First-principles data

We ran DFT (LDA) on Ag3Al5 [Cm] (+1% biaxial strain in the (001) plane) and found that its density of states within about 0.2 eV of the Fermi level is 0.277 states/eV per atom. When Co [Pm-3n] is calculated with DFT-PBEsol, the net magnetic moment is 1.66 μB/atom. In experiments on Co (P63/mmc), the saturation moment per atom is 1.715 μB (extrapolated to 0 K). We ran r2SCAN-L on Sc6In2N [Fm-3m] (+1.5% equibiaxial strain in (111)) and found that its volume is 20.7 Å³/atom. When CdNi2Al [P4/mmm] is calculated with r2SCAN+rVV10, the formation energy is -0.33 eV/atom. We ran DFT-r2SCAN on MgCdBe2S4 [P3m1] and found that its hole mass (harmonic mean over directions) is 0.627 m_e, its shear modulus (Hill average) is 25.79 GPa, its Young's modulus (Hill average) is 69.15 GPa, its elastic constant C11 is 104.4 GPa and its elastic constant C12 is 48.01 GPa. We ran MACE-MPA-0 (machine-learned potential) on MgCd4Zn3S8 [P3m1] and found that its elastic constant C44 is 15.39 GPa, its Poisson's ratio (Hill average) is 0.345, its longitudinal speed of sound in a polycrystal is 4.481 km/s, its transverse speed of sound in a polycrystal is 2.179 km/s and its elastic Debye temperature is 254.3 K. We ran r2SCAN+D3(BJ) on LuLiSn2 [P4/nmm] (in the unit cell of LuZnSn2) and found that its density of states within about 0.2 eV of the Fermi level is 0.480 states/eV per atom. We ran MS-B86bl on TaRuPt4 [F-43m] and found that its spin polarisation near the Fermi level is -0.64 % and its largest spin moment on one atom is 1.275 μB. We ran revTPSS on Na2PbMnP2O8 [P-3m1] and found that its net magnetic moment is 0.36 μB/atom. When Mn5Ga6 [Immm] is calculated with DFT-PBEsol, the formation energy is -0.10 eV/atom. We ran DFT-r2SCAN on Sr2CuPAs [Cmc21] and found that its volume is 26.5 Å³/atom. We ran DFT-r2SCAN on InAl3N2P2 [Cmm2] (in the unit cell of InAl3N2As2) (remark: doubtful: it relaxed to a cell whose proportions differ from the given one's by over 8%) and found that its calculated band gap is 0.00 eV. When Hg2Zn4SeTe5 [P3m1] is calculated with PET-OMAD-S+D3(BJ) (machine-learned potential), the shear modulus (Hill average) is 17.97 GPa, the Young's modulus (Hill average) is 48.30 GPa, the elastic constant C11 is 76.88 GPa, the elastic constant C12 is 36.36 GPa, the elastic constant C13 is 35.97 GPa and the elastic constant C33 is 96.49 GPa. We ran WC on NbCo4Pt [F-43m] and found that its calculated band gap is 0.00 eV. We ran r2SCANh on tetragonal indium(II) telluride (-1.6% equibiaxial strain in (100)) and found that its volume is 32.6 Å³/atom. Experimentally, unstrained InTe (Fm-3m) has a volume of 29.22 Å³/atom (diffraction). When InTe2 [P-3m1] (-1% equibiaxial strain in (10-10)) is calculated with DFT-r2SCAN, the density of states within about 0.2 eV of the Fermi level is 0.550 states/eV per atom, the mean Fermi velocity is 7.501 10⁵ m/s, the energy relative to the unstrained cell is 1.389 meV/atom and the mean in-plane stress, positive in tension is -0.725 GPa. We ran DFT-r2SCAN on Co6BGa2 [P-62m] (no spin) and found that its density of states within about 0.2 eV of the Fermi level is 1.697 states/eV per atom and its energy relative to the ferromagnetic start is 260.6 meV per Co atom. When Ac2SeTeF2 [P-3m1] is calculated with DFT-PBEsol, the bulk modulus is 75 GPa. We ran SOGGA11-X on OsGa2 [Fddd] and found that its volume is 14.1 Å³/atom. When TiMo4Cu [F-43m] is calculated with DFT-r2SCAN, the volume is 16.3 Å³/atom. When dialuminum trisulfide (Al2S3) [I41md] is calculated with DFT-HSE06, the elastic constant C33 is 58.64 GPa, the elastic constant C44 is 22.96 GPa, the Poisson's ratio (Hill average) is 0.237, the longitudinal speed of sound in a polycrystal is 5.465 km/s, the transverse speed of sound in a polycrystal is 3.209 km/s and the elastic Debye temperature is 367.0 K. When PtNiGeSi [P4mm] is calculated with DFT-PBEsol, the calculated band gap is 0.00 eV. When In4AlP4Sb [Imm2] (-1.5% equibiaxial strain in (001)) is calculated with DFT-HSE06, the onset of strong absorption (10 per μm) is 2.608 eV, the reflectance at 589 nm is 30.21 %, the refractive index at 589 nm is 3.421, the refractive index at 193 nm is 1.464 and the extinction coefficient at 193 nm is 2.671. When trimagnesium diarsenide (Mg3As2) [C2/m] is calculated with DFT-HSE06, the formation energy is -0.73 eV/atom. In experiments on Mg3As2 (phase not stated), the formation enthalpy is -440 kJ/mol, or -0.91 eV/atom (298 K, Knudsen effusion mass spectrometry).